Computed values

We ran HSE06 on Na₃InI₂Cl₄ (space group P1̄) (+3% biaxial strain in the (001) plane) and found that its lowest zone-centre optic mode frequency (negative when imaginary) is -38.19 cm⁻¹.
When Ti₂NbSb (space group P4/mmm) is calculated with HSE06, the density of states within about 0.2 eV of the Fermi energy is 0.608 states/eV per atom and the average Fermi velocity is 3.981 10⁵ m/s.
When FePdRhGe (space group F4̄3m) is calculated with PBEsol, the magnetic moment is 0.81 μB per atom.
When CaZnO₂ (space group P3₁21) is calculated with r²SCAN, the hole conductivity effective mass (directional harmonic mean) is 3.558 m0.
When TaWTi₂S₈ (space group P3m1) is calculated with r2SCAN+D3(BJ), the calculated density is 5.230 g cm⁻³, the mean NN distance is 2.431 Å, the unit-cell edge length a is 3.282 Å, the unit-cell edge length c is 24.41 Å and the avg. NN distance at the Ti site (6 neighbors) is 2.420 Å.
We ran HSE12 on Cd₃Hg₂Se₅ (space group I4̄m2) (-1% uniaxial strain along [100]) and found that its theoretical VBM–CBM gap is 0.96 eV.
When SrCaCl₄ (space group Cmmm) is calculated with PET-MAD-S 1.6 (machine-learned potential) (remark: without LO-TO splitting), the highest optical phonon frequency at Γ is 247 cm⁻¹.
When Ta2NbMo5 (space group C2/m) is calculated with MACE-MPA-0 (machine-learned potential), the formation energy per atom is -0.09 eV atom⁻¹.
We ran MACE-MPA-0 (machine-learned potential) on MnRhTe (space group F4̄3m) and found that its polycrystalline longitudinal sound velocity is 4.527 km/s, its transverse wave speed c_T in a polycrystalline solid is 2.078 km/s and its Debye temperature Θ_D from the average sound velocity is 259.2 K.
When Ru₂Ga₃ (space group I4/mmm) is calculated with PBEsol+DMFT, the highest long-lived on-site d-electron moment in the paramagnetic (PM) phase is 0.045 μB, the largest unscreened (instantaneous) d-shell local moment is 1.438 μB and the quasiparticle mass renormalisation is 1.098.
When CsRb₂MgBr₅ (space group Immm) (+1.5% biaxial strain in the (100) plane) is calculated with r²SCAN, the E_strain is 1.866 meV atom⁻¹ and the ⟨σ_∥⟩ (tension positive) is 0.512 GPa.
When NbCoCu₄ (space group F4̄3m) is calculated with HSE06, the theoretical VBM–CBM gap is 0.00 eV.
When CsAlS₂ (space group C2/c) (+2.4% uniaxial strain along [010], other dimensions held) is calculated with PBEsol (remark: without LO-TO splitting), the highest optical phonon frequency at Γ is 516 cm⁻¹.
We ran HSEsol on LuWO₄ (space group P2/c) (remark: doubtful: the run may have ended in a false, metastable or unconverged electronic or spin state) and found that its density of states within about 0.4 eV of the Fermi energy is 0.218 states/eV per atom.
When RuPt (space group P4/mmm) (+4.5% shear strain between [100] and [001]) is calculated with rSCAN, the density of states within about 0.2 eV of the Fermi energy is 1.361 states/eV per atom and the average Fermi velocity is 4.943 10⁵ m/s.
In experiments on unstrained InS (Pnnm), the volume is 23.29 Å³/atom (diffraction). When indium(II) sulfide (InS) (space group Pnnm) (-1% biaxial strain in the (100) plane) is calculated with PET-OMat-S (machine-learned potential), the cell volume per atom is 26.9 Å³/atom.